First-principles data

Sr₂ZrO₂Te₂ [No. 139]; mBJ; lowest photon energy hν with α ≥ 10 μm⁻¹ 2.171 eV; R(589 nm) 25.98 %; 589 nm refractive index 3.013; k (589 nm) 0.421; 193 nm refractive index 2.032; k (193 nm) 2.021
AgGaS₂ [No. 156], +3% [112̄0] uniaxial strain; r2SCAN; volume per atom 19 Å³ per atom [experimental value: unstrained AgGaS2 (I-42d): volume 21.30 Å³/atom (diffraction)]
Co₄AgCu [No. 38]; PET-OMat-S (machine-learned potential) (remark: without LO-TO splitting); ω_max(Γ) 251 cm^-1
CuAgAl₂Te₄ [No. 40]; vdW-DF3-opt1 (remark: doubtful: it includes the strain energy of another functional's geometry); formation energy from the elements -0.2 eV per atom
Hg₂Mg₅S₇ [No. 119]; SevenNet-0 (machine-learned potential); polycrystalline shear modulus in the Voigt-Reuss-Hill approximation 18.81 GPa; VRH Young's modulus 50.35 GPa; C11 82.38 GPa; C12 28.28 GPa; C13 44.50 GPa; C33 67.38 GPa
cubic SrSnO₃, biaxial ε∥ = +3%, (111) plane; r2SCAN; hole effective mass (harmonic mean over directions) 1.154 m0; strain-induced change in total energy 22.26 meV atom⁻¹; mean in-plane normal stress in the tension-positive convention 8.825 GPa
Ti7Mn2 [C2/m]; SevenNet-l3i5 (machine-learned potential); bulk modulus B 132 GPa
NaAl₂S₃I [No. 8]; PBEsol; calculated VBM–CBM gap 2.3 eV
Co₃Ga [No. 71]; PBEsol+SOC; total magnetic moment per atom 1.1 μB/atom
CsCoS2 [Immm], -1.5% biaxial strain in the (100) plane; SOGGA; density of states within about 0.2 eV of the Fermi energy 0.849 states/eV per atom; spin polarization P close to the Fermi level -30.27 %; largest single-site spin moment (m_max) 0.704 μB
LiAuH₂S₂ [No. 6], under an applied pressure of 3 GPa; PBEsol; average electron effective mass 0.22 m0
Nb₂SSe₃ [No. 156]; GFN1-xTB (tight binding); minimum optical phonon frequency ω_min at the Γ point (imaginary modes negative) -38.19 cm^-1